First-principles data

We ran PBEsol on Al₃PN₂ (space group No. 156) and found that its Debye temperature from elastic wave velocities is 609.2 K.

When Rb2O6IBr (space group R3m) is calculated with PET-OMAD-S (machine-learned potential), the Debye temperature from elastic wave velocities is 225.1 K.

We ran PBEsol on ilmenite-type MgGeO3 (space group R-3) (at 4 GPa) and found that its Debye temperature from elastic wave velocities is 714.7 K.

When CoNiSn2 (space group P4/mmm) is calculated with PBEsol, the Debye temperature from elastic wave velocities is 206.3 K.

When TaNbMo₂ (space group No. 123) is calculated with PBEsol, the Debye temperature from elastic wave velocities is 362.8 K.

When fcc Ir (space group Fm-3m) is calculated with PBEsol, the Debye temperature from elastic wave velocities is 448.9 K. Experiment gives it a Debye temperature of 420 K (calorimetric, fit of specific heat).

When MgZnO2 (space group P-4m2) is calculated with PBEsol, the Debye temperature from elastic wave velocities is 461.1 K.

We ran PBEsol on D022 VAl₃ and found that its Debye temperature from elastic wave velocities is 707.6 K.

When Ba₃CdO₄ (space group No. 221) is calculated with PBEsol, the Debye temperature from elastic wave velocities is 298.3 K.

When Cu2RhPt (space group I4/mmm) is calculated with r²SCAN, the Debye temperature from elastic wave velocities is 293.1 K.

When CdZnS₂ (space group No. 115) (-1.2% equibiaxial strain in (001)) is calculated with PBEsol, the Debye temperature from elastic wave velocities is 271.9 K.

When HfTaC₂ (space group No. 129) (superlattice, 2/2 stacking) is calculated with PBEsol, the Debye temperature from elastic wave velocities is 583.3 K.

When Al (space group No. 139) is calculated with PBEsol, the Debye temperature from elastic wave velocities is 448.5 K. As measured, Al (phase not stated) has a Debye temperature of 398 K (19 to 773 K, calorimetric, heat capacity Debye fit).

When AlBN₂ (space group No. 115) is calculated with PBEsol, the Debye temperature from elastic wave velocities is 1206 K.

We ran r²SCAN on ZrVC2 (space group P4/mmm) and found that its Debye temperature from elastic wave velocities is 795.0 K.

When CuAu-type LiBi is calculated with PBEsol, the Debye temperature from elastic wave velocities is 157.6 K. In experiments on it, the Debye temperature is 133 K (calorimetric, T^3 term of low-temperature heat capacity in 1 kOe).

When TiHfCN (space group No. 123) is calculated with r²SCAN, the Debye temperature from elastic wave velocities is 679.8 K.

We ran PBEsol on MgHgS₂ (space group No. 115) and found that its Debye temperature from elastic wave velocities is 212.5 K.

When TiRu₂Ga (space group No. 123) is calculated with PBEsol, the Debye temperature from elastic wave velocities is 445.6 K.

We ran PBEsol on InGa2AlAs4 (space group P-42m) and found that its Debye temperature from elastic wave velocities is 310.2 K.

We ran PBEsol on NiAs-type SnCu (space group No. 194) and found that its Debye temperature from elastic wave velocities is 276.2 K.

When B2 ZrRu is calculated with AM05, the Debye temperature from elastic wave velocities is 393.9 K.

When 1T-PdTe₂ is calculated with PBEsol, the Debye temperature from elastic wave velocities is 221.9 K. When it is measured, the Debye temperature is 212 K (layered transition metal dichalcogenide, single crystal, calorimetric, relaxation calorimetry).

We ran PBEsol on HfWN2 (space group P-6m2) and found that its Debye temperature from elastic wave velocities is 556.4 K.